Formula	Space group	System	measured	Method	Remark	Result
Ba3Nb4O12	P4/mmm	(100) face	-	r²SCAN	-	WF 2.42 eV
LaOF	F-43m	-	-	HSE	-	calculated bandgap 6.74 eV
YNiAl2	Cmcm	-	-	r²SCAN	-	calculated bandgap 0.00 eV
K2NaBP2	C2/m	-	-	HSE	-	calculated smallest direct gap 2.60 eV
SrAlSiN3	Cc	-	-	r2SCAN+U ΔSCF, scaled to measurement	-	lowest Ce³⁺ 4f–5d absorption energy 2.86 eV; 5d-to-4f radiative transition energy of trivalent cerium 2.51 eV
ZnBe3Se4	I-42m	-	-	r2SCAN+rVV10	-	mass density 4.61 g/cc; energy above the lowest-energy combination of other phases 13 meV/atom; E_coh per atom 3.91 eV/atom
ZnSc8In4O18	P-3	non-spin-polarized	-	r²SCAN	-	formation energy -2.89 eV/atom
TlF	Pm-3m	-	-	G₀W₀@r2SCAN	-	bandgap calculated with G0W0 2.68 eV
CsYZnS3	Cmcm	-	-	r2SCAN+rVV10	-	hydrogenic donor ionization energy E_D 176.52 meV; hydrogenic donor radius 4.5 Å; ε_static (point-charge screening) 9.6
NiTc3O8	R-3m	-	-	r2SCAN+U+rVV10	-	energy cost of exfoliation per unit area (ΔE_exf) 24.8 meV/Å²
Mn2HfSe6	P-3m1	-	-	r2SCAN+rVV10	-	K_0 36 GPa
TlPt2S3	P-3m1	-	-	HSE	-	magnetic moment per atom 0.00 μ_B/atom
Ba2ZnMoO6	Fm-3m	-	-	HSE	-	calculated smallest direct gap 3.68 eV; calculated SOC-corrected band gap 3.62 eV
GdO(NO3)	Aem2	-	-	HSE	-	calculated bandgap 4.71 eV
ordered Hg0.5Cd0.5S	P3m1	-	-	r2SCAN+rVV10	-	formation energy -0.49 eV/atom
NdPd2Si	Pnma	-	-	r²SCAN	-	formation energy -0.95 eV/atom
BiAl7Te16O44	P1	-	-	r2SCANh	-	formation energy -1.62 eV/atom
B1 LaS	-	-	volume 25.08 Å³/atom (diffraction)	GGA-PBEsol	-	V/N 24.4 Å3/atom
LiPb3	I4/mmm	(112) face	-	r²SCAN	-	surface energy 0.32 J/m^2
Ca2Ge3O8	C2/m	face: (1 0 0)	-	GGA-PBEsol	-	contribution of {100} to the surface area of the equilibrium crystal shape (ECS) 7 %
Hf4ZrC4	Cm	(101) face	-	r²SCAN	-	surface energy 2.06 J/m^2
Mg24Zn7NiTe32	R3m	-	-	r2SCAN+rVV10	-	V/N 32.0 Å3/atom
Ag26MgF27	Fm-3m	-	-	r²SCAN	-	formation energy -1.27 eV/atom
Ag12InAl11Se12S12	P1	-	-	r2SCANh	-	calculated bandgap 2.59 eV
SrIn2O4	Pnma	-	-	G₀W₀@r2SCAN (with r2SCAN's spin-orbit coupling added)	-	calculated min. direct gap (G0W0, incl. SOC) 3.99 eV; calculated difference between the direct and fundamental band gaps (G0W0+SOC) 0.05 eV
Sr5O4	I4/m	-	-	r²SCAN	-	shear elastic modulus 44 GPa; Young's modulus (Y) 109 GPa
Hf5ZrN6	P3m1	-	-	r²SCAN	-	magnetic moment per atom 0.00 μ_B/atom
BaGd2MgO5	Immm	-	-	r²SCAN	-	K_0 133 GPa
cinnabar HgTe	-	(10-10) face	HgTe (F-43m): ionisation energy 5.5 eV (photoelectric threshold), electron affinity 5.5 eV	HSE06, as a correction to r2SCAN+rVV10	-	HSE06 ionisation potential (IP) 4.95 eV; HSE06 electron affinity 4.11 eV
Sb(N3)3	P-1	(010) face	-	r2SCAN+rVV10	-	surface energy 0.15 J/m^2
YCrB4	Pbam	-	volume 9.87 Å³/atom (diffraction)	GGA-PBEsol	-	V/N 9.5 Å3/atom
Nd2Ti2O7 pyrochlore	-	-	-	HSE	4f levels left out	calculated smallest direct gap 4.47 eV